SevenNet-l3i5 (machine-learned potential) predicts that the (110) surface plane of half-Heusler MnNiSb [F-43m] (t_film = 10.4 Å) has a surface energy of 1.21 J m-2. PET-OMAD-S (machine-learned potential) gives the (11-20) surface of TaNbC [P3m1] (7.8 Å film) a surface energy of 3.33 J m-2. DFT-PBEsol predicts that La4O2Se3S [Pmc21] has an electron effective mass of 0.56 m₀. DFT-r2SCAN gives the (010) surface plane of GeSi2 [Imm2] (H-terminated 11.8 Å slab) an electron affinity χ of 3.54 eV. DFT (LDA) gives a two-dimensional crystal of BiSbSc2Se4Te2 [Cm] (1L) a mh* (harmonic average over directions) of 0.394 m₀. DFT-PBE gives CdO4Zn3 [Pm] (remark: doubtful: it includes the strain energy of another functional's geometry) a formation energy of -1.28 eV/atom. DFT-PBE gives the (010) surface plane of Ca2N2W [C2/m] (t_film = 7.8 Å) a surface energy of 0.78 J m-2. HSEsol gives HfO2 [P42/nmc] a theoretical Eg^dir of 6.193 eV. Measurements on HfO2 (monoclinic, P21/c) find a smallest direct gap of 5.61 eV (powder, 300 K, diffuse reflectance). DFT-PBEsol predicts that the (110) surface plane of BCoFe [Fmmm] (t_film = 3.5 Å) has an electronic density of states near the Fermi level (within about 0.2 eV) of 0.834 states/eV per atom, a spin polarization near EF of -46.83 % and a maximum atom-resolved spin moment of 2.476 Bohr magnetons. DFT-PBE gives CdHgSSe [R3m] a formation energy of -0.39 eV/atom. SevenNet-0 (machine-learned potential) predicts that O4SiSn [C2221] has a modulus of rigidity (Hill average) of 17.30 GPa, a Young's modulus E in the Hill approximation of 30.28 GPa, a maximum zone-centre vibrational frequency of the computational cell of 1011 cm^-1, an isotropic Poisson ratio (VRH) of -0.125, a longitudinal sound velocity vl (polycrystalline) of 3.082 km s⁻¹ and a S-wave velocity of the polycrystalline material of 2.297 km s⁻¹. DFT-r2SCAN predicts that a hafnium-on-zirconium substitution in BaO6SrZr2 [I-42m] (1 out of 8) (remark: doubtful) has a substitutional energy of -0.28 eV. PET-OMat-S (machine-learned potential) gives Hf3ZrGe2Si6 [C2] a modulus of rigidity (Hill average) of 84.01 GPa, a Young's modulus E in the Hill approximation of 205.5 GPa, a maximum zone-centre vibrational frequency of the computational cell of 332.6 cm^-1 and a formation energy referenced to the C2 phases of Hf2GeSi3 and Zr2GeSi3 of -0.145 meV per atom. DFT-r2SCAN gives a neutral lithium vacancy defect in B32 GaLi (32 atoms/cell) an average outward breathing displacement of the defect's nearest neighbours of -0.183 angstrom. DFT-PBEsol gives S4TeZn5 [I-4m2] a unit-cell parameter a of 3.905 angstrom and a lattice constant c of 27.32 angstrom. DFT-PBEsol gives a neutral Ga vacancy (site 6 of 6) in Ga6P5As [P3m1] (36-atom cell) an average outward breathing displacement of the defect's nearest neighbours of -0.331 angstrom and a maximum host-atom displacement Δr_max of 0.369 angstrom. PBE+D3 predicts that AgAs2LiSn [P-4m2] has an average volume per atom of 23.0 Å^3/atom. RPBE+D3 gives the (10-10) surface plane of hcp Cd [P63/mmc] (t_film = 12.7 Å) a theoretical electronic band gap of 0.00 eV. Experiment gives bulk Cd (P63/mmc) a band gap of 0 eV (a metal, no gap). DFT-PBE gives the (100) surface plane of BaO6PbSn2 [I-42m] (t_film = 11.7 Å) a theoretical Eg^dir of 1.071 eV. PBE+D3(BJ) predicts that a sheet of TaTe2 [P63/mmc] (4 layers) has a cleavage energy of 0.66 J m-2. DFT-PBE predicts that the (001) surface plane of NiSi [Pmmn] (t_film = 18.7 Å) has a work function Φ of 4.66 eV. Experiment gives NiSi (Pnma) a work function of 4.84 eV (approximate value). DFT (LDA) predicts that the (110) surface plane of CdDyLaZn [F-43m] (t_film = 5.2 Å) has a net magnetization of 1.18 μB/atom. DFT-PBE gives the (010) surface plane of GeNiPdSi [P21/m] (t_film = 5.2 Å) a surface energy of 1.23 J m-2. EAM (force field) gives the (110) surface plane of AgPb [Pm-3m] (t_film = 10.3 Å) a surface energy of 0.52 J m-2. HSE06@PBE gives the (010) surface of Cd4SeTe3 [Cm] (4.6 Å film) an ionization potential (IP) of 6.12 eV. DFT (LDA) gives Li3N [P6/mmm] an electron effective mass of 0.36 m₀. rSCAN gives a neutral zinc vacancy defect in HgSe2Zn [R3m] (28-atom supercell, elemental reference states) (remark: doubtful: it includes the strain energy of another functional's geometry) a defect formation enthalpy ΔHf of 3.07 eV. DFT-r2SCAN predicts that CaGe4MgO10 [P1] has a mean interatomic distance between magnesium and its 8 nearest neighbouring atoms of 2.425 angstrom. DFT-PBEsol gives willemite-II N4Si3 [I-43d] a formation energy of -1.14 eV/atom. Experimentally, N4Si3 (phase not stated) has a formation enthalpy of -787.8 kJ/mol (298.15 K). SevenNet-0 (machine-learned potential) predicts that W substituting for Mo (site 2 of 2) in Mo3VS8 [Imm2] (1 in 6) (remark: doubtful: it includes the strain energy of another functional's geometry) has a substitutional energy of 0.04 eV. LAK gives Mo3S5Se3W [Pm] (remark: doubtful: it includes the strain energy of another functional's geometry) a formation energy of -0.81 eV/atom. DFT-PBEsol predicts that the (010) surface plane of α-GaHO2 (t_film = 7.4 Å) has an electron affinity χ of 4.08 eV.